* Cs4Li3CuSe2S2 in P-4m2: rev-vdW-DF2 mean atomic volume 26 Å³/atom
* Hf5Si3 in I4/mcm: DFT-r2SCAN mean atomic volume 18 Å³/atom
* Ru2Nb3O10 in P42/mnm: DFT-r2SCAN mean atomic volume 11 Å³/atom
* CsCuWTe4 in I-4: r²SCAN+rVV10 mean atomic volume 34 Å³/atom
* Ca8LaPt6 in R-3: r²SCAN+rVV10 mean atomic volume 25 Å³/atom
* ordered K0.5Na0.5Nd2Co2Si2 in P4mm: r²SCAN+rVV10 mean atomic volume 24 Å³/atom
* LiReO4 in Cmcm: DFT-HSE06 mean atomic volume 14 Å³/atom [experiment: LiReO4 (P-1): volume 14.47 Å³/atom (diffraction)]
* PdPt2Cu in Cmmm: DFT-r2SCAN mean atomic volume 14 Å³/atom
* SrLu2Hf4S12 in P-31m: r²SCAN+rVV10 mean atomic volume 24 Å³/atom
* Hf2Zr2Si7P in P-1: DFT-r2SCAN mean atomic volume 17 Å³/atom
* ScPt2Al in Fm-3m: DFT-r2SCAN mean atomic volume 16 Å³/atom
* BeAl7Ta16O48 in Cmmm: r²SCANh mean atomic volume 11 Å³/atom
* GdAs23Te12Se24 in Cm: r²SCAN+D3 mean atomic volume 26 Å³/atom
* KHf2S4 in P21/m: DFT-r2SCAN mean atomic volume 25 Å³/atom
* W5Si3 in P4/nmm: DFT-r2SCAN mean atomic volume 14 Å³/atom
* TiAs in P63/mmc: DFT-r2SCAN mean atomic volume 17 Å³/atom